In experiments on unstrained Fe3NiN (Pm-3m), the saturation moment per atom is 1.43 μB (powder). revTPSS predicts that Fe3NiN (Pm-3m) (+1.5% uniaxial strain along [110]) has a net moment of 1.6 μB per atom.
DFT-PBE gives hexagonal ZrNbN$_{2}$ (P-6m2) (uniaxial [11-20] strain of +1.2%) a density of states within about 0.2 eV of the Fermi level of 0.407 states/eV per atom, a mean Fermi velocity of 4.102 10⁵ m/s, an energy relative to the unstrained cell of 2.063 meV/atom and a uniaxial stress, positive in tension of 4.971 GPa.
DFT (LDA) gives β-CuCl (under biaxial strain of -3% in the (0001) plane) an energy relative to the unstrained cell of 6.396 meV/atom and a mean in-plane stress, positive in tension of -1.816 GPa.
DFT-r2SCAN predicts that orthorhombic Si$_{4}$C$_{3}$Ge (Amm2) (uniaxial [010] strain of +2.4%) has a volume of 13 Å³ per atom.
DFT-r2SCAN predicts that cubic LiCa$_{2}$Al (Fm-3m) has a volume of 28 Å³ per atom.
DFT-PBE gives Ba2TaSnO6 (P4/mmm) a volume of 15 Å³ per atom.
DFT-r2SCAN predicts that trigonal Zn$_{4}$SSe$_{2}$Te (P3m1) (under biaxial strain of +2.4% in the (0001) plane) has a strain normal to the (0001) plane of -1.309 %.
DFT-PBE predicts that cubic ordered ZnTe$_{0.75}$Se$_{0.25}$ (Pm-3m) has a volume of 23 Å³ per atom.
PBE+D3(BJ) predicts that rhombohedral Bi$_{2}$InSbTe$_{6}$ (R3m) (under biaxial strain of +1.2% in the (0001) plane) has a volume of 32 Å³ per atom.
SevenNet-0 (machine-learned potential) predicts that a two-dimensional crystal of WS$_{2}$ (biaxially strained in plane by +1%) has a lowest optical phonon at the zone centre (negative if imaginary) of 207.8 cm⁻¹.
DFT (LDA) predicts that rhombohedral PbBi$_{2}$SnO$_{6}$ (R3) has a volume of 15 Å³ per atom.
When Cs2SnBr2I4 (alloy, Fm-3m) is measured, the band gap is 1.4 eV (film, from diffuse reflectance spectra). HSE06@PBE predicts that orthorhombic Cs$_{2}$SnBr$_{2}$I$_{4}$ (Imm2) (uniaxial [001] strain of -0.8%) has a calculated smallest direct gap of 1.251 eV.
PET-OMAD-S (machine-learned potential) predicts that monoclinic Ta$_{3}$NbCN$_{3}$ (Cm) (at a pressure of 12 GPa) has a volume of 13 Å³ per atom.
PBE+D3(BJ) predicts that hexagonal AlB$_{5}$As$_{6}$ (P-6m2) has a volume of 19 Å³ per atom.
optB88-vdW predicts that a two-dimensional crystal of BiSbS$_{3}$ (biaxially strained in plane by +1.6%) (remark: doubtful) has an ionization potential of 6.6 eV.
DFT-PBE predicts that tetragonal TiVO$_{4}$ (I-4m2) (under biaxial strain of +1.5% in the (001) plane) has a density of states within about 0.2 eV of the Fermi level of 0.496 states/eV per atom, a spin polarisation near the Fermi level of 91.14 % and a largest spin moment on one atom of 1.024 μB.
In the lab, unstrained SiO2 (quartz, P3121) shows a band gap of 9.0 eV (approximate). HSE06@PBE predicts that α-quartz SiO$_{2}$ (P3$_{2}$21) (under biaxial strain of +2% in the (0001) plane, other dimensions fixed) has a calculated band gap of 7.6 eV.
PET-OMAD-S (machine-learned potential) predicts that tetragonal ZrCuSiAs (P4/nmm) (under biaxial strain of +2% in the (001) plane) has a volume of 16 Å³ per atom.
PET-OMAD-S (machine-learned potential) predicts that Ca2GaPb (Amm2) has a shear modulus (Hill average) of 23.34 GPa, a Young's modulus (Hill average) of 57.49 GPa, a Poisson's ratio (Hill average) of 0.232, a longitudinal speed of sound in a polycrystal of 3.566 km/s, a transverse speed of sound in a polycrystal of 2.107 km/s and an elastic Debye temperature of 228.3 K.
PET-OMat-S (machine-learned potential) gives 2H-Si$_{0.5}$Ge$_{0.5}$ (under biaxial strain of +2% in the (0001) plane) a lowest optical phonon at the zone centre (negative if imaginary) of 72.88 cm⁻¹.
DFT-PBEsol gives monoclinic Sn$_{2}$GeSiO$_{8}$ (Pm) (under biaxial strain of +1.5% in the (001) plane, other dimensions fixed) a hole mass (harmonic mean over directions) of 1.528 m_e, an energy relative to the unstrained cell of 6.592 meV/atom and a mean in-plane stress, positive in tension of 7.140 GPa.
DFT-PBEsol gives trigonal TaBGe$_{2}$ (P3m1) a volume of 17 Å³ per atom.
SevenNet-0 (machine-learned potential) gives HfGeSi2O8 (C2/m) an energy of formation of -2.5 eV per atom.
DFT-PBEsol predicts that tetragonal HfTiZr$_{2}$O$_{8}$ (P-42m) has a lattice constant a of 5.045 Å, a lattice constant c of 5.027 Å, a density of 6.968 g/cm³, a mean distance to the nearest neighbour of 1.984 Å, a shortest distance from Hf to its first shell of neighbours of 2.069 Å and a longest distance from Hf to its first shell of neighbours of 2.318 Å.